DFT results

LiIr2NaO6 [R3] was studied in mBEEF, where its volume equals 10.2 Å³/atom.
Within r²SCAN, Mg$_{2}$Sc$_{2}$Hf [No. 139] is found to have a volume of 23.1 Å³/atom.
AuInGeS$_{4}$ [No. 82] was studied in MACE-MPA-0+D3(BJ) (machine-learned potential), where its energy of formation equals -0.38 eV/atom.
TiVS$_{2}$Se$_{2}$ [No. 164] was studied in rVV10, where its density of states within about 0.2 eV of the Fermi level equals 0.410 states/eV per atom, its spin polarisation near the Fermi level equals 10.25 %, its largest spin moment on one atom equals 0.860 μB, its magnetocrystalline anisotropy per volume (positive for an easy axis) equals -0.331 MJ/m³, its orbital moment of the most magnetic element equals -0.010 μB and its shear modulus (Hill average) equals 26.82 GPa.
Within PBEsol+DMFT, Pd3Te2 [Cmcm] is found to have a largest lasting moment of a d shell in the paramagnet of 0.032 μB, a largest instantaneous moment of a d shell of 0.735 μB and a mass enhancement of the quasiparticles of 1.040.
Within PBEsol, In$_{3}$AlP$_{2}$Bi$_{2}$ [No. 1] is found to have a density of states within about 0.4 eV of the Fermi level of 0.115 states/eV per atom.
Within r²SCAN, EuCu$_{2}$Ga$_{2}$ [No. 129] is found to have a lowest optical phonon at the zone centre (negative if imaginary) of 42.60 cm⁻¹.
Y$_{2}$NiPdAs$_{2}$ [No. 26] (uniaxial strain ε = -0.8% along [010]) was studied in r²SCAN, where its lattice constant a equals 4.161 Å, its lattice constant b equals 7.178 Å, its lattice constant c equals 7.670 Å, its density equals 7.144 g/cm³, its mean distance to the nearest neighbour equals 2.571 Å and its shortest distance from Ni to its first shell of neighbours equals 2.316 Å.
Within r2SCAN+SOC, LaMnIn$_{5}$ [No. 123] (remark: doubtful: the run may have ended in a false, metastable or unconverged electronic or spin state) is found to have a largest spin moment on one atom of 3.554 μB.
Within PBEsol, SrCrMoO$_{6}$ [No. 8] is found to have a mean distance from the Sr site to its 6 nearest neighbours of 2.485 Å.
F [No. 64] was studied in rVV10, where its volume equals 13.6 Å³/atom.
Ca$_{2}$ZnO$_{3}$ [No. 164] was studied in MACE-MPA-0 (machine-learned potential), where its bulk modulus equals 124 GPa.
Within MACE-MPA-0 (machine-learned potential), Bi$_{2}$S$_{3}$ [No. 56] (biaxially strained by +1.6% in the (001) plane) is found to have a volume of 30.5 Å³/atom. In experiments on unstrained Bi2S3 (Pnma), the volume is 25.36 Å³/atom (diffraction).
Within MACE-MPA-0 (machine-learned potential), FeNi$_{7}$ [No. 187] is found to have a bulk modulus of 204 GPa.
Within r²SCAN, TaW$_{7}$ [No. 123] is found to have a lattice constant a of 4.505 Å, a lattice constant c of 6.373 Å, a density of 18.84 g/cm³ and a mean distance to the nearest neighbour of 2.755 Å.
Within LDA, Rh5Al3 [Cmmm] is found to have a density of states within about 0.2 eV of the Fermi level of 0.666 states/eV per atom.